First-principles data

Calculations on RbK4AgAs2 (R-3m) with PBEsol yield a volume of 32.1 Å³/atom.
Calculations on Fe3Zn (I4/mmm) with optPBE-vdW yield a volume of 12.2 Å³/atom.
With r2SCAN, we obtain for tetragonal HfZrTi6Mn4 (I4/mmm, No. 139) a volume of 15.4 Å³/atom.
Calculations on rhombohedral Co4PtPd3 (R3m, No. 160) with r2SCAN yield a volume of 13.1 Å³/atom.
Calculations on In2Ga4Te5Se (Cm) (+1.5% biaxial strain in the (010) plane) with HSE06+D3 yield a volume of 32.5 Å³/atom.
As measured, C6Cl2N2S4 (P21/c) at ambient pressure has a volume of 16.90 Å³/atom (293 K, diffraction). Calculations on C6Cl2N2S4 (P21/c) (at 6 GPa) with r2SCAN+D3(BJ) yield a volume of 13.6 Å³/atom.
Calculations on monoclinic HfWO5 (Pm, No. 6) with r2SCAN yield a volume of 12.8 Å³/atom.
With PET-MAD-S 1.6 (machine-learned potential), we obtain for monoclinic In2PAs (Pm, No. 6) (+1.6% biaxial strain in the (001) plane) a volume of 27.6 Å³/atom.
Calculations on orthorhombic NiIn5 (Pmma, No. 51) with MACE-MPA-0 (machine-learned potential) yield a volume of 23.1 Å³/atom.
In the lab, unstrained FeWO4 (P2/c) shows a volume of 11.25 Å³/atom (diffraction). With r2SCAN, we obtain for ferberite (FeWO4) (P2/c, No. 13) (+1.5% biaxial strain in the (001) plane) a volume of 11.2 Å³/atom.
With r2SCAN, we obtain for monoclinic In2Ga2P3Sb (Cm, No. 8) a volume of 25.1 Å³/atom.
With r2SCAN, we obtain for monoclinic Au2CuSn4 (C2/m, No. 12) (at 1 GPa) a volume of 22.2 Å³/atom.
With optPBE-vdW, we obtain for tetragonal Hg2BeSTe2 (I-4m2, No. 119) a volume of 28.9 Å³/atom.
Calculations on tetragonal Cs2MoBr5I (I4mm, No. 107) with PBEsol yield a volume of 34.5 Å³/atom.
Calculations on monoclinic C5H5FIN (P21/m, No. 11) with PET-OMAD-S+D3(BJ) (machine-learned potential) yield a volume of 13.0 Å³/atom.
When unstrained MnB2 (P6/mmm) is measured, the volume is 7.92 Å³/atom (diffraction). With PBEsol, we obtain for MnB2 (P6/mmm) (-1.2% uniaxial strain along [0001]) a volume of 7.4 Å³/atom.